First-principles data

antifluorite diberyllium carbide, at 10 GPa by DFT-PBEsol => lowest optical phonon at the zone centre (negative if imaginary) 710.9 cm⁻¹, mean lattice thermal conductivity at 300 K 143.2 W/(m K), mean lattice thermal conductivity at 300 K with a single isotope of each element 145.6 W/(m K); vs observed: Be2C (cubic, Fm-3m) at ambient pressure: thermal conductivity = 21 W/(m K) (293 K)
Nb2Mo [P-3m1, No. 164] by PET-MAD-S 1.6 (machine-learned potential) => volume 17.3 Å³/atom
TaMo [P4/nmm] by DFT (LDA) => density of states within about 0.2 eV of the Fermi level 0.597 states/eV per atom, mean Fermi velocity 7.191 10⁵ m/s
CsCl-type RhIn [Pm-3m, No. 221] by DFT-PBEsol (remark: without LO-TO splitting) => highest zone-center phonon frequency 179 cm-1
Ge2STe [R3m, No. 160] by rev-vdW-DF2 => elastic constant C13 24.26 GPa, elastic constant C33 41.08 GPa, elastic constant C44 33.20 GPa, Poisson's ratio (Hill average) 0.244, longitudinal speed of sound in a polycrystal 3.695 km/s, transverse speed of sound in a polycrystal 2.149 km/s
PbSi3O8 [Immm] by DFT-r2SCAN => volume 9.3 Å³/atom
wurtzite HgTe [P63mc], on the lattice of CdTe by PET-OMAD-S (machine-learned potential) => elastic constant C44 9.18 GPa, Poisson's ratio (Hill average) 0.384, longitudinal speed of sound in a polycrystal 2.632 km/s, transverse speed of sound in a polycrystal 1.141 km/s, elastic Debye temperature 118.2 K; vs observed: unstrained HgTe (F-43m): Poisson's ratio = 0.344 (isotropic average of measured elastic constants), longitudinal speed of sound = 2.76 km/s (298 K); unstrained HgTe (cubic, F-43m): Debye temperature = 143 K
digold sulfide [Pn-3m, No. 224], +2% biaxial strain in the (001) plane by DFT-PBEsol => energy relative to the unstrained cell 1.074 meV/atom, mean in-plane stress, positive in tension 0.394 GPa
Ag2CuTi [P3m1] by PET-OMat-S (machine-learned potential) => bulk modulus 100 GPa
W5Ti3 [R32, No. 155] by DFT-PBEsol => density 13.91 g/cm³, mean distance to the nearest neighbour 2.578 Å, lattice constant a 7.054 Å, lattice constant c 8.831 Å, mean distance from the Ti site to its 14 nearest neighbours 2.921 Å
Na2Te [Fm-3m], at 4 GPa by DFT-PBEsol => shear modulus (Hill average) 11.75 GPa, Young's modulus (Hill average) 31.80 GPa, elastic constant C11 49.62 GPa, elastic constant C12 29.58 GPa, elastic constant C44 13.06 GPa
Ca3Ga3SnGe2H3 [R3, No. 146] by PET-OMAD-S (machine-learned potential) => formation energy -0.46 eV/atom